monoclinic Zn₂BaCs₂S₄ (C2/m) by HSE06 -> calculated smallest direct gap 3.296 eV
monoclinic nitrogen (C2/c) by LDA -> calculated smallest direct gap 7.301 eV; vs experiment: N2 (Pa-3): optical gap 8.5 eV (film, 6 K, VUV absorption)
carbon tetrafluoride phase II, ε_biax = +1% in the (001) plane by GW (G₀W₀@r²SCAN) -> calculated smallest direct gap 14.66 eV
monoclinic Cu₄Ge₂TeSSe₄ (Cm), ε_biax = -2% in the (010) plane by HSE06 -> calculated smallest direct gap 0.982 eV, energy relative to the unstrained cell 6.423 meV/atom, mean in-plane stress, positive in tension -2.274 GPa
monoclinic Sn₂Cd₂PSb₃ (C2), ε_biax = -1.2% in the (001) plane by HSE06 -> calculated smallest direct gap 0.299 eV
orthorhombic AlGaPAs (Pmm2) by GLLB-SC -> calculated smallest direct gap 2.349 eV
tetragonal CaB₂Te₄ (I4/m) by RS-DDH -> calculated smallest direct gap 1.774 eV
BiN2F5 (Immm), -1.5% biaxial strain in the (100) plane by PBEsol0 -> calculated smallest direct gap 5.374 eV
orthorhombic H₄Hg₂N₂BrCl (Pmm2), +2.4% biaxial (001) strain at constant perpendicular cell length by M11-L -> calculated smallest direct gap 2.780 eV
cubic InKFr₂Cl₆ (Fm3̄m) by TPSSh -> calculated smallest direct gap 4.760 eV, median energy of the optical transitions 10.99 eV
HIrS2 (Pmn21) by GW (G₀W₀@r²SCAN) -> calculated smallest direct gap 1.618 eV, median energy of the optical transitions 4.602 eV
trigonal W₂S₂SeTe (P3m1), ε_biax = -2% in the (0001) plane by rev-vdW-DF2 -> calculated smallest direct gap 1.327 eV